| formula | symmetry | case | functional | remark | result | measured |
|---|---|---|---|---|---|---|
| Ca4BiTe2I | I4/mmm | - | HSE06 | - | computed largest Eg near the Fermi energy 1.738 eV; computed gap between the highest occupied and lowest unoccupied levels 1.738 eV | - |
| Al7P4Sb3 | R3 | - | LDA | - | computed largest Eg near the Fermi energy 1.194 eV; computed gap between the highest occupied and lowest unoccupied levels 1.194 eV | - |
| LaH2Cl | - | isolated sheet | r2SCAN | - | computed largest Eg near the Fermi energy 2.623 eV; computed gap between the highest occupied and lowest unoccupied levels 2.623 eV | - |
| MgMoN2 | P63/mmc | Sc substituting for Mg, 1 in 8 | HSE06 | doubtful | computed largest Eg near the Fermi energy 0.894 eV; total magnetic moment per cell 0.500 μB; maximum local spin moment 0.145 μB | - |
| Cr3GaTiSe8 | R3m | neutral Se interstitial, 26-atom cell | HSE06 | - | computed largest Eg near the Fermi energy 0.536 eV; computed gap between the highest occupied and lowest unoccupied levels 0.536 eV; total magnetic moment per cell 18 μB; maximum local spin moment 3.175 μB | - |
| K2Mg3SiP4 | C2 | Sb-for-Mg substitution (site 1 of 3), 1 in 9 | HSE06 | - | computed largest Eg near the Fermi energy 0.489 eV; computed gap between the highest occupied and lowest unoccupied levels 0.000 eV | - |
| fergusonite YNbO4 | C2/c | V substituting for Nb, 1 in 4 | HSE06 | - | computed largest Eg near the Fermi energy 4.678 eV; computed gap between the highest occupied and lowest unoccupied levels 4.678 eV | undoped YNbO4 (C2/c): band gap = 4.4 eV (transmittance) |
| lithium zinc phosphate | I-4 | - | r2SCAN | - | computed largest Eg near the Fermi energy 4.933 eV; computed gap between the highest occupied and lowest unoccupied levels 4.933 eV | - |
| zinc selenide | - | Ge-for-Zn substitution, 1 in 16 | DD-RSH-CAM | - | computed largest Eg near the Fermi energy 1.927 eV; computed gap between the highest occupied and lowest unoccupied levels 1.927 eV | undoped ZnSe (F-43m): band gap = 2.7 eV (bulk) |
| hexagonal cadmium sulphide | - | Ti-for-Cd substitution, 25% Ti | r2SCAN | - | computed largest Eg near the Fermi energy 1.954 eV; computed gap between the highest occupied and lowest unoccupied levels 0.000 eV | undoped CdS (hexagonal, P63mc): band gap = 2.42 eV |
| B-vanadium(V) oxide | C2/c | Pt-for-vanadium substitution, 8.33% Pt | HSE06 | doubtful | computed largest Eg near the Fermi energy 1.443 eV | undoped V2O5 (Pmmn): band gap = 2.23 eV |
| potassium trivanadate | P21/m | Li-for-K substitution, 1 in 4 | r2SCAN+D3(BJ) | - | computed largest Eg near the Fermi energy 2.306 eV; computed gap between the highest occupied and lowest unoccupied levels 2.306 eV | undoped KV3O8 (P21/m): band gap = 1.91 eV (powder, diffuse reflectance) |
| ScIn3S6 | P21/m | - | BEEF-vdW | - | computed largest Eg near the Fermi energy 1.363 eV; computed gap between the highest occupied and lowest unoccupied levels 1.363 eV | - |
| Sn2ZnO3 | Pmn21 | - | r2SCAN+rVV10 | - | computed largest Eg near the Fermi energy 1.288 eV; computed gap between the highest occupied and lowest unoccupied levels 1.288 eV | - |
| tin(II) bromide | P63/m | neutral antisite Sn on the Br sublattice (2-fold site), 36-atom cell | DD-RSH-CAM | doubtful | computed largest Eg near the Fermi energy 1.428 eV | undoped SnBr2 (Pnma): band gap = 3.4 eV |
| ZrSnS2Se2 | Cc | neutral Se vacancy (next to 2 Sn and 1 Zr), 24-atom cell | B3LYP | - | computed largest Eg near the Fermi energy 0.941 eV; computed gap between the highest occupied and lowest unoccupied levels 0.941 eV | - |
| MoF5 | C2/c | neutral Ar interstitial, 36-atom cell | PBEsol0 | - | computed largest Eg near the Fermi energy 1.585 eV; computed gap between the highest occupied and lowest unoccupied levels 0.712 eV; total magnetic moment per cell 6 μB; maximum local spin moment 1.130 μB | - |
| Na3CrH6 | R-3 | Mn-for-Cr substitution, 1 in 7 | HSE06 | doubtful | computed largest Eg near the Fermi energy 2.683 eV | - |
| Ta4Ni5Sn5 | I-4 | - | HSE06 | - | computed largest Eg near the Fermi energy 0.606 eV; computed gap between the highest occupied and lowest unoccupied levels 0.606 eV | - |
| Ba2P7Br | P21/m | neutral native P interstitial, 40-atom cell | r2SCAN | - | computed largest Eg near the Fermi energy 1.142 eV; computed gap between the highest occupied and lowest unoccupied levels 0.000 eV | - |
| alpha-tungsten(VI) oxide | P4/nmm | - | HSE06 | - | computed largest Eg near the Fermi energy 1.696 eV; computed gap between the highest occupied and lowest unoccupied levels 1.696 eV | WO3 (P21/c): band gap = 2.7 eV (n-type) |
| BaZrGeO5 | C2/c | Sb-for-Ge substitution, 1 in 4 | r2SCANh | - | computed largest Eg near the Fermi energy 2.268 eV; computed gap between the highest occupied and lowest unoccupied levels 1.339 eV; total magnetic moment per cell 1 μB; maximum local spin moment 0.206 μB | - |
| SnAt2 | - | Ag substituting for Sn in a sheet, 1 in 12 | SOGGA | - | computed largest Eg near the Fermi energy 1.548 eV; computed gap between the highest occupied and lowest unoccupied levels 0.000 eV | - |
| GaAlPAs | Pmm2 | - | PBE0-1/3 | - | computed largest Eg near the Fermi energy 3.000 eV; computed gap between the highest occupied and lowest unoccupied levels 3.000 eV | - |